CoPtPd2Si4 in No. 6 by WC => density of states within about 0.2 eV of the Fermi level 0.266 states/eV per atom
CoO in R3m, -2% biaxial strain in the (0001) plane by rigid-ion Morse (force field) => volume 11.7 Å³/atom; vs measured: unstrained CoO (Fm-3m): volume 9.68 Å³/atom (diffraction)
ordered Si2.5Ge0.5N4 in No. 9, +2% biaxial (001) strain at constant perpendicular cell length by GLLB-SC => calculated smallest direct gap 6.016 eV
YScIn2N4 in Cm, -1% biaxial strain in the (100) plane by PBE => volume 12.9 Å³/atom
Sn2CSi in No. 115 by PW91 (remark: doubtful) => density of states within about 0.2 eV of the Fermi level 0.105 states/eV per atom
TiMoCS in No. 187 by PBE => volume 12.7 Å³/atom
Y5Al3N8 in No. 12 by PBEsol (remark: doubtful: this method may have relaxed the cell to another structure than the given one) => mean electron effective mass 0.28 m_e
27R-SiC by PBE => calculated smallest direct gap 3.186 eV; vs measured: SiC (cubic, F-43m): smallest direct gap 6.0 eV (300 K)
ordered Rb0.5Li3.5CoO3 in No. 12 by r2SCAN => largest spin moment on one atom 2.510 μB
TiAl2N3 in No. 63 by PBEsol => density 3.867 g/cm³, mean distance to the nearest neighbour 1.930 Å, lattice constant a 10.24 Å, lattice constant b 5.810 Å, lattice constant c 4.154 Å, mean distance from the Ti site to its 4 nearest neighbours 2.048 Å
ordered Sc0.75In0.25N in No. 65 by PBEsol => shear modulus (Hill average) 136.6 GPa, Young's modulus (Hill average) 335.2 GPa, Poisson's ratio (Hill average) 0.227, longitudinal speed of sound in a polycrystal 8.388 km/s, transverse speed of sound in a polycrystal 4.986 km/s
B1 AgCl by PBEsol => volume 20.1 Å³/atom; vs measured: volume 21.33 Å³/atom (diffraction)
wurtzite ZnS in No. 186 by HSE06@PBE => calculated band gap 3.21 eV; vs measured: band gap 3.91 eV (2H, 2 K, gap at Gamma)
InB7N4P4 in No. 25 by LAK => calculated smallest direct gap 0.619 eV
SbZn3 in No. 221 by LDA => density of states within about 0.2 eV of the Fermi level 0.307 states/eV per atom, mean Fermi velocity 12.78 10⁵ m/s, elastic constant C11 82.25 GPa, elastic constant C12 90.46 GPa, elastic constant C44 8.96 GPa
cadmoselite (CdSe) by PBE+D3(BJ) => bulk modulus 50 GPa; vs measured: bulk modulus 55 GPa
Cd2AuAg in No. 225 by PBEsol => formation energy -0.14 eV/atom
alpha-Sn in Fd-3m by PBE+SOC (remark: doubtful) => density of states within about 0.2 eV of the Fermi level 0.067 states/eV per atom
TaNbO4 in Cmmm by MACE-MPA-0 (machine-learned potential) => volume 12.1 Å³/atom
Li2TaNbO6 in R-3 by PBEsol => formation energy -2.72 eV/atom
PdPt3 in No. 166 by WC => density of states within about 0.2 eV of the Fermi level 1.801 states/eV per atom, mean Fermi velocity 3.677 10⁵ m/s
ordered ScIn0.5Ga0.5O3 in No. 146, +1% (11-20) biaxial strain by PBEsol => energy relative to the unstrained cell 1.886 meV/atom, mean in-plane stress, positive in tension 2.659 GPa
PbSnAs2 in No. 160 by PBE+D3(BJ) => lattice constant a 4.167 Å, lattice constant c 26.81 Å, density 5.880 g/cm³, mean distance to the nearest neighbour 2.664 Å
La2RuAlO6 in No. 123 by PET-OMat-S (machine-learned potential) (remark: without LO-TO splitting) => highest zone-center phonon frequency 725 cm-1
ZnSnO2 in No. 6, +1.5% (001) biaxial strain by PBE => lattice constant a 3.651 Å, lattice constant b 3.490 Å, lattice constant c 5.157 Å, density 5.647 g/cm³, mean distance to the nearest neighbour 2.041 Å, shortest distance from O to its first shell of neighbours 1.995 Å
B2NP in No. 164, under 2 GPa by LDA => calculated band gap 0.00 eV
BaPbSn2O6 in No. 8 by r2SCAN => mean electron effective mass 0.25 m_e
InGaSe3, sheet by r2SCAN (remark: doubtful) => ionization energy 6.54 eV
ordered Y2Hf0.5Zr0.5O5 in No. 38 by PBE => lattice constant a 10.91 Å, lattice constant b 4.117 Å, lattice constant c 11.23 Å, density 5.170 g/cm³, mean distance to the nearest neighbour 2.128 Å, shortest distance from Y to its first shell of neighbours 2.191 Å
La4LuSc3O12 in No. 2, under +3% shear between [010] and [100] by PBEsol (remark: doubtful) => hole mass (harmonic mean over directions) 1.138 m_e
2H delafossite InCuO2, under 3 GPa by PET-OMat-S (machine-learned potential) => volume 13.9 Å³/atom; vs measured: InCuO2 (R-3m) at ambient pressure: volume 13.60 Å³/atom (diffraction)
Ta2S5 in No. 65, under 3 GPa by PBEsol => density of states within about 0.2 eV of the Fermi level 0.533 states/eV per atom